Calculated properties

formula; symmetry; case; functional; remark; result; experimental value
cubic TaRhCu₄; F4̄3m, cubic; Fe_Rh, 1 out of 4; r2SCAN meta-GGA; -; "mean density of states in a window of roughly ±0.4 eV centred on E_F 0.502 states/eV per atom; near-E_F spin polarization -15.94 %; net spin magnetic moment per cell 1.098 μ_B; maximum local spin moment 2.682 μ_B"; -
Ti4Nb3Pd; Pmmm; -; BEEF-vdW; -; mean density of states in a window of roughly ±0.4 eV centred on E_F 1.473 states/eV per atom; -
ZnSnO3; Pnc2; (010) surface, 7.8 Å film; HISS; -; computed minimum vertical band gap 3.437 eV; bulk ZnSnO3 (R-3): band gap = 3.7 eV (powder, optical absorption)
HfIrCuAl; F-43m; (110) surface, 11.0 Å film; DFT (PBEsol); -; surface energy 1.86 J/m2; -
tetragonal RhPtNi₂; I4̄m2, tetragonal; (100) surface, 7.3 Å thin film; r2SCAN meta-GGA; -; surface energy 2.35 J/m2; -
monoclinic La₄BiAs₂Te; P2/m, monoclinic; -; HSE06 hybrid DFT; -; computed band gap 0.00 eV; -
monoclinic Ru₂Ir₂Co₅Pt; C2/m, monoclinic; -; r2SCAN meta-GGA; -; net magnetization 1.18 μ_B/atom; -
tetragonal AgAu₃In₈; P422, tetragonal; -; DFT (PBEsol); doubtful; mean density of states in a window of roughly ±0.4 eV centred on E_F 0.338 states/eV per atom; -